First-principles data

Task: estimate the r²SCAN result for a neutral zinc-on-magnesium antisite defect (next to 2 Ba, 9 Mg and 1 Zn) in ZnMg₁₁Ba [P1̄, No. 2] (supercell of 26 atoms).
Answer: mean radial shift ⟨Δr⟩ of the defect's first neighbours (negative if inward) -0.061 Å and maximum host-atom displacement 0.129 Å

Task: estimate the MACE-MPA-0 (machine-learned potential) result for CrCo2 [Cmcm].
Answer: volume per atom 11 Å^3/atom

Q: What does r²SCAN give for a neutral Pd vacancy (site 2 of 4) in Pd8AgZn2 [C2/m] (33-atom cell)?
A: The density of states within about 0.4 eV of the Fermi energy is 0.762 states/eV per atom.

Task: estimate the BEEF-vdW result for AuCrSe₄ [P2/m, No. 10].
Answer: largest atomic spin magnetic moment 2.901 Bohr magnetons

Q: What does r²SCAN give for a neutral I vacancy in SrCaNI [P63mc] (32-atom cell)?
A: The mean radial shift ⟨Δr⟩ of the defect's first neighbours (negative if inward) is -0.032 Å and the maximum host-atom displacement is 0.036 Å.

Task: estimate the r²SCAN result for a neutral titanium-on-silicon antisite defect (next to 4 Si, 2 Ta and 2 Ti) in Ta₂TiZrSi₈ [Amm2, No. 38] (supercell of 36 atoms).
Answer: mean radial shift ⟨Δr⟩ of the defect's first neighbours (negative if inward) 0.069 Å and maximum host-atom displacement 0.296 Å

Q: What does LDA (VWN) give for the (101) surface plane of ZnTi [P4/mmm, No. 123] (13.5 Å thick layer)?
A: The density of states within about 0.2 eV of the Fermi energy is 1.248 states/eV per atom.

Task: estimate the GGA-PBEsol result for the (100) surface plane of imiterite (HgAg₂S₂) [P2₁/c, No. 14] (11.6 Å thick layer).
Answer: conduction band minimum below the vacuum level 4.9 eV

Q: What does r²SCAN give for NbTa7Mo [Imm2]?
A: The average distance d_avg from Ta to the 8 nearest atoms is 2.854 Å.

Task: estimate the vdW-DF3-opt2 result for a cadmium substitutional on gallium in BiGa₂Au₉ [P6/mmm, No. 191] (substitution level 1/6).
Answer: density of states within about 0.4 eV of the Fermi energy 0.308 states/eV per atom

Q: What does r²SCAN give for a (110)-oriented film of W₅As₄ (~14 Å thick, outermost As replaced by Sb)?
A: The theoretical E_g is 0.0 eV.

Task: estimate the PBEsol+D3(BJ) result for Cu₆Ba₃SiGe₂ [C2/m, No. 12].
Answer: density of states within about 0.4 eV of the Fermi energy 0.439 states/eV per atom

Q: What does SevenNet-l3i5 (machine-learned potential) give for FeRhCaP₂ [F222, No. 22]?
A: The volume per atom is 15 Å^3/atom.

Task: estimate the GGA-PBEsol result for FeScGe [P4/nmm, No. 129].
Answer: density of states within about 0.4 eV of the Fermi energy 0.999 states/eV per atom, spin polarisation near the Fermi level -33.64 % and largest atomic spin magnetic moment 1.343 Bohr magnetons
Measurements on FeScGe (hexagonal Fe2P-type, P-62m) find an ordered moment of 0.53 μB (single crystal, for Fe, 4 K, single-crystal neutron diffraction).

Task: estimate the vdW-DF-C09 result for an antimony substitutional on arsenic (site 4 of 4) in Ga₆InAs₇ [Imm2, No. 44] (substitution level 1/14) (remark: doubtful: it includes the strain energy of another functional's geometry).
Answer: substitution energy E_sub 0.5 eV

Task: estimate the r²SCAN result for Mg4ZnSe5 [I-4m2].
Answer: volume per atom 25 Å^3/atom